Computed values

YPtAs (P63mc) by MACE-MPA-0 (machine-learned potential) -> average volume per atom 20.6 Å3/atom
KIO3 (Pmn21) by PET-OMat-S (machine-learned potential) -> average volume per atom 18.9 Å3/atom; vs experimental value: KIO3 (P1): volume 17.78 Å³/atom (diffraction)
InSbS3 (Cmc21) by r²SCAN+D3(BJ)-ATM -> average volume per atom 23.9 Å3/atom
ZnLa2BaTe5 (I4/mcm) by GGA-PBEsol -> average volume per atom 31.8 Å3/atom
PdIn (Pm-3m), +2.25% uniaxial strain along [111] by LAK -> average volume per atom 18.9 Å3/atom
Al2Ga2P3Sb (P3m1) by GGA-PBEsol -> average volume per atom 22.2 Å3/atom
MgSnSbBi (R3m) by PET-OMat-S (machine-learned potential) -> average volume per atom 37.4 Å3/atom
Ag2MgGeSe4 (I-4) by r²SCAN+D3(BJ)-ATM -> average volume per atom 25.5 Å3/atom
ordered BaGa0.5Al0.5 (R3m) by PET-OMAD-S (machine-learned potential) -> average volume per atom 38.1 Å3/atom
KPt2P2 (I4/mmm) by PET-MAD-S 1.6 (machine-learned potential) -> average volume per atom 21.7 Å3/atom
Ba2AgCu (R3m), -2% biaxial strain in the (11-20) plane by HISS -> average volume per atom 39.5 Å3/atom
Ag2Ca (Imma), biaxial ε_∥ = -3%, (010) plane by MACE-MPA-0 (machine-learned potential) -> average volume per atom 23.1 Å3/atom; vs experimental value: unstrained Ag2Ca (Imma): volume 23.05 Å³/atom (diffraction)
ordered AlP0.5Sb0.5 (R3m), biaxial ε_∥ = +2.4%, (0001) plane by GGA-PBEsol -> average volume per atom 25.4 Å3/atom
skutterudite IrSb3 by SOGGA -> average volume per atom 24.7 Å3/atom; vs experimental value: volume 24.76 Å³/atom (diffraction)
Hf2MoNi (P4/mmm) by GGA-PBEsol -> average volume per atom 16.6 Å3/atom
Al5N4P (Imm2) by GGA-PBEsol -> average volume per atom 11.9 Å3/atom